Computed values

Q: What does revTPSS give for rhombohedral Cd2SSe (#166)?
A: The volume is 21.6 Å³/atom.

Task: estimate the MACE-MPA-0 (machine-learned potential) result for orthorhombic VPt2Si3 (vanadium platinum silicide) (#26).
Answer: volume 14.5 Å³/atom

Task: estimate the PBEsol result for orthorhombic CoVO4 (cobalt vanadium oxide) (#65) (+0.5% biaxial strain parallel to (010)).
Answer: density of states within about 0.2 eV of the Fermi level 0.508 states/eV per atom, energy relative to the unstrained cell 0.819 meV/atom and mean in-plane stress, positive in tension 3.302 GPa

Task: estimate the PBE result for orthorhombic Sr3Ni2O5 (strontium nickel oxide) (#71) (+1.2% biaxial strain parallel to (100)).
Answer: density of states within about 0.2 eV of the Fermi level 0.498 states/eV per atom, spin polarisation near the Fermi level -61.05 %, largest spin moment on one atom 0.337 μB, energy relative to the unstrained cell 3.038 meV/atom and mean in-plane stress, positive in tension 2.925 GPa

Q: What does MACE-MPA-0 (machine-learned potential) give for cubic Cr6CdGe (chromium cadmium germanide) (#200) (+0.8% biaxial strain parallel to (001))?
A: The energy relative to the unstrained cell is 1.394 meV/atom and the mean in-plane stress, positive in tension is 2.095 GPa.

Q: What does PBEsol give for monoclinic In2GaAlN4 (indium gallium aluminum nitride) (#6)?
A: The volume is 13.1 Å³/atom.

Task: estimate the PBEsol result for Tl3AsS3 (R3m) (remark: doubtful).
Answer: mean electronic relative permittivity 11.38 and long-wavelength refractive index (mean over directions) 3.373

Task: estimate the PBEsol result for Ruddlesden–Popper K2NiF4 (+2.4% biaxial strain parallel to (001)).
Answer: strain normal to the (001) plane -1.423 %

Task: estimate the PBEsol result for tetragonal SrAl2ZrO6 (strontium aluminum zirconium oxide) (#123) (6 GPa).
Answer: hole mass (harmonic mean over directions) 0.759 m_e

Task: estimate the PBE result for CuPt-ordered Ga2AsSb.
Answer: lattice constant a 4.240 Å, lattice constant c 20.78 Å, density 5.175 g/cm³, mean distance to the nearest neighbour 2.549 Å, shortest distance from Ga to its first shell of neighbours 2.498 Å and longest distance from Ga to its first shell of neighbours 2.688 Å

Task: estimate the PBE result for rhombohedral MnP2FeO6 (#146) (-1% biaxial strain parallel to (0001)).
Answer: strain normal to the (0001) plane 0.220 %

Q: What does PET-OMat-S (machine-learned potential) give for orthorhombic BaCu2S3 (barium copper sulfide) (#63) (remark: without LO-TO splitting)?
A: The top optical phonon is 307 cm-1.

Q: What does LDA give for cubic GaSb (gallium antimonide) (#205) (remark: doubtful: it includes the strain energy of another functional's geometry)?
A: The energy of formation is -0.04 eV/atom.
As measured, GaSb (F-43m) has a formation enthalpy of -41.9 kJ/mol.

Q: What does PBEsol give for tetragonal BaPbSn2O6 (barium lead tin oxide) (#123) (under +2.4% shear between [110] and [001])?
A: The mean distance to the nearest neighbour is 2.208 Å, the shortest distance from Pb to its first shell of neighbours is 2.847 Å and the longest distance from Pb to its first shell of neighbours is 2.914 Å.

Q: What does PBEsol give for an atomically thin sheet of MnMgSSe (lattice parameters set to MnFeSSe values) (remark: doubtful)?
A: The work function is 4.83 eV.

Task: estimate the PBE result for monoclinic Sr4RhSbO8 (#12) (remark: doubtful: it includes the strain energy of another functional's geometry).
Answer: energy of formation -2.16 eV/atom

Task: estimate the HSEsol result for hexagonal RbFeCl3 (rubidium iron chloride) (#194) (-2% biaxial strain parallel to (0001)).
Answer: net moment 0.80 μB/atom

Task: estimate the PBEsol result for ilmenite-type MnNiO3 (#148).
Answer: volume 9.0 Å³/atom

Task: estimate the PBE result for tetragonal Pb2ZrNbO6 (lead zirconium niobium oxide) (#99) (+1.2% biaxial strain parallel to (001)) (remark: doubtful: the average over energy may be far from the value at the Fermi level itself, and can even change the other way).
Answer: density of states within about 0.2 eV of the Fermi level 0.290 states/eV per atom

Q: What does PBE give for W2Ni3Si Laves phase ([0001] axis strained uniaxially by -1.5%)?
A: The volume is 12.2 Å³/atom.

Q: What does PBE give for CuFeZr2O6 (R3)?
A: The lattice constant a is 5.410 Å, the lattice constant c is 14.24 Å, the density is 5.491 g/cm³ and the mean distance to the nearest neighbour is 2.041 Å.

Q: What does r²SCAN+D3(BJ) give for an atomically thin sheet of NaSbSeTe?
A: The electron affinity is 4.33 eV.

Q: What does PBEsol give for rhombohedral Zn2HfSnO6 (zinc hafnium tin oxide) (#146) (+2% biaxial strain parallel to (0001))?
A: The calculated band gap is 2.50 eV.

Task: estimate the PBE result for Co2RuSi (Fm-3m).
Answer: energy of formation -0.04 eV/atom

Q: What does PET-OMat-S (machine-learned potential) give for rhombohedral Pb3Ge2Te5 (#166) (+1% biaxial strain parallel to (10-10))?
A: The energy relative to the unstrained cell is 1.357 meV/atom and the mean in-plane stress, positive in tension is 0.668 GPa.

Task: estimate the PBE result for kesterite-type Cu2ZnSnS4 ([001] axis strained uniaxially by -1.5%).
Answer: energy relative to the unstrained cell 0.721 meV/atom and uniaxial stress, positive in tension -0.733 GPa

Q: What does r²SCAN give for SnGeSb4Se8 (Cm) (+3% biaxial strain in the (010) plane)?
A: The calculated smallest direct gap is 0.540 eV.

Task: estimate the r²SCAN+rVV10 result for Be3HgO4 (Amm2).
Answer: calculated smallest direct gap 1.517 eV

Task: estimate the revTPSS result for tetragonal ThGe2 (thorium germanide) (#141) (-1.5% biaxial strain parallel to (001)).
Answer: calculated band gap 0.00 eV

Q: What does PBE+D3(BJ) give for TlGaS2 (P-6m2)?
A: The energy of formation is -0.41 eV/atom.

Q: What does PBEsol give for cubic intermetallic RuCoGa2 (#225) (remark: doubtful)?
A: The density of states within about 0.2 eV of the Fermi level is 0.408 states/eV per atom.

Q: What does PBEsol give for hexagonal intermetallic MoPb2 (#180)?
A: The lowest optical phonon at the zone centre (negative if imaginary) is 49.58 cm⁻¹.